DFT results

Q: What does HSEsol give for LiTiPtIn [F-43m]?
A: The calculated min. direct gap is 1.924 eV.

Task: estimate the DFT-HSE06 result for half-Heusler LiCaP.
Answer: calculated min. direct gap 2.936 eV

Q: What does DFT-PBEsol give for zinc-blende ZnSe [F-43m] (uniaxial strain ε = +1% along [110])?
A: The calculated min. direct gap is 1.190 eV.
In experiments on unstrained ZnSe (F-43m), the band gap is 2.8 eV (0 K).

Task: estimate the optB88-vdW result for La₂YScO₆ [P1].
Answer: calculated min. direct gap 4.196 eV

Task: estimate the DFT-PBEsol result for GaAlN₂ [P-4m2] (pressurized to 2.5 GPa).
Answer: calculated min. direct gap 2.793 eV

Task: estimate the HISS+SOC result for Ca₃Sb₂S₄Te₂ [R-3m].
Answer: calculated min. direct gap 1.374 eV

Task: estimate the DFT-HSE06 result for MgCd3O4 [Pmmm].
Answer: calculated min. direct gap 1.371 eV

Task: estimate the DFT-HSE06 result for RbTlPb₂Cl₆ [R3].
Answer: calculated min. direct gap 3.712 eV

Q: What does DFT-HSE06 give for K2ZnGeO4 [I-4]?
A: The calculated min. direct gap is 4.713 eV.

Task: estimate the ωB97X result for HgZnSSe [P3m1] (+3% biaxial strain in the (0001) plane, other dimensions held).
Answer: calculated min. direct gap 4.864 eV

Task: estimate the HSE06+D3(BJ) result for Zr₂TiS₂Se₄ [P3m1].
Answer: calculated min. direct gap 0.619 eV

Q: What does rev-vdW-DF2 give for In₂SeS [Cm]?
A: The calculated min. direct gap is 1.245 eV.

Q: What does TASK give for ZnTeO4 [P2/c] (+3.6% biaxial strain in the (010) plane, other dimensions held)?
A: The calculated min. direct gap is 2.128 eV.

Task: estimate the DFT-r2SCAN result for SrSe₃ [Pc].
Answer: calculated min. direct gap 0.838 eV

Q: What does optB86b-vdW give for ScSI [R-3m] (on the lattice of YSI)?
A: The calculated min. direct gap is 1.981 eV.

Task: estimate the HLE17 result for MgZnO₂ [P-4m2] (ε_biax = +2% in the (001) plane).
Answer: calculated min. direct gap 3.223 eV
In experiments on MgZnO2 (alloy, P63mc), the band gap is 4.5 eV (film).